Li3GaTe4 [I-42m] | r2SCAN meta-GGA | computed band gap: 0.00 eV
Mg2HgS2Te [Cmc21] | PET-OMat-S (machine-learned potential) | formation energy: -0.88 eV per atom
NaSrHfNbO6 [F-43m], +2% isotropic strain within the (001) plane | r2SCAN meta-GGA | energy relative to the unstrained cell: 13.09 meV/atom | mean in-plane stress, positive in tension: 7.954 GPa
Mg3Zn3SeTe5 [P3m1] | PET-MAD-S 1.6 (machine-learned potential) | lowest optical phonon at the zone centre (negative if imaginary): 24.07 cm⁻¹
Mg3TeSe2 [Immm], +2% isotropic strain within the (010) plane | HSE06 hybrid DFT | computed smallest direct gap: 1.451 eV | hole mass (harmonic mean over directions): 0.514 m_e | energy relative to the unstrained cell: 6.409 meV/atom | mean in-plane stress, positive in tension: 2.226 GPa
CdMgSeTe [Pmn21] | SCAN | volume: 30.2 Å³ per atom
dolomite-type MgCdC2O6, -3% axial strain in the [11-20] direction | DFT (PBEsol) (remark: doubtful) | electron effective mass: 0.90 electron masses
C7H8N4Te [P21], -2% biaxial strain in the (010) plane | rVV10 (remark: doubtful) | hole mass (harmonic mean over directions): 3.172 m_e
Cu3TeS3F [R3m] | PBEsol+D3 | volume: 17.6 Å³ per atom
NiPt2Cu5 [Pmmm] | r2SCAN meta-GGA | density of states within about 0.2 eV of the Fermi level: 0.642 states/eV per atom
ZrS3 [P21/m], +6.75% shear deformation between [001] and [010] | DFT-LDA | computed band gap: 0.94 eV; vs expt.: unstrained ZrS3 (monoclinic, P21/m): optical gap 2.17 eV (single crystal, optical transmission)
InGaP2 [P3m1], +1.5% biaxial strain in the (0001) plane | PET-OMat-S (machine-learned potential) | volume: 24.2 Å³ per atom
C14H10P2 [P21/c] | r2SCAN+D3(BJ) | formation energy: 0.03 eV per atom
Sc2Ti2WAl3 [I-4m2] | PET-OMat-S (machine-learned potential) (remark: without LO-TO splitting) | highest zone-center phonon: 340 cm⁻¹
Ti3Ir [Immm] | DFT-LDA (remark: doubtful: it includes the strain energy of another functional's geometry) | energy relative to the Pm-3n structure: 17.12 meV/atom
TaRu4 [I4/m] | SOGGA11 | formation energy: -0.10 eV per atom
Nb3VO10 [Pm] | LAK | computed smallest direct gap: 2.390 eV
NiZnC4N4 [P42/mcm] | AM05 (remark: doubtful: it includes the strain energy of another functional's geometry) | formation energy: 0.34 eV per atom
La6Co2Pd [P-31c] | MACE-MPA-0 (machine-learned potential) | formation energy: -0.23 eV per atom
Cs2PdHgBr6 [I4/mmm] | GW (G₀W₀@PBEsol) | computed smallest direct gap: 2.225 eV
Mo2Co2Al [Immm] | DFT (PBEsol) | volume: 13.1 Å³ per atom
Mn2Ga5 [P4/mbm], pressurized to 3 GPa | DFT-LDA | magnetic moment: 0.52 μB per atom; vs expt.: Mn2Ga5 (P4/mbm) at ambient pressure: saturation moment per atom 0.3871 μB (magnetisation measurement)
Y2ZrO3 [P-3m1] | r2SCAN meta-GGA | density: 6.663 g/cm³ | mean distance to the nearest neighbour: 2.349 Å | lattice constant a: 3.361 Å | lattice constant c: 8.075 Å | mean distance from the O site to its 6 nearest neighbours: 2.362 Å
TaSn3Se8 [P-3m1] | rev-vdW-DF2 | density of states within about 0.4 eV of the Fermi level: 0.241 states/eV per atom
VPd7 [I4/mmm], +3% isotropic strain within the (110) plane | r2SCAN meta-GGA (remark: doubtful: the average over energy may be far from the value at the Fermi level itself, and can even change the other way) | density of states within about 0.2 eV of the Fermi level: 0.965 states/eV per atom
Pd4Si [P4/nmm] | DFT (PBEsol) | density of states within about 0.2 eV of the Fermi level: 0.391 states/eV per atom
TiTa2MoO6 [R3] | vdW-DF2 (remark: doubtful: it includes the strain energy of another functional's geometry) | formation energy: -2.52 eV per atom
ZrTaSiGe [Pmmm] | MACE-MPA-0 (machine-learned potential) | formation energy: -0.32 eV per atom
C26H12F2N2O4 [P21/c], pressurized to 0.5 GPa | HSE06+D3 | computed band gap: 2.44 eV
MoPt4 [I4/m], +1.2% isotropic strain within the (001) plane | r2SCAN meta-GGA | volume: 15.4 Å³ per atom
TaRe2S2Se4 [P3m1] | rev-vdW-DF2 | density of states within about 0.2 eV of the Fermi level: 0.851 states/eV per atom
SiGeS4 [C2] | r2SCAN meta-GGA (remark: doubtful: two programs disagree under PBEsol) | hole mass (harmonic mean over directions): 1.243 m_e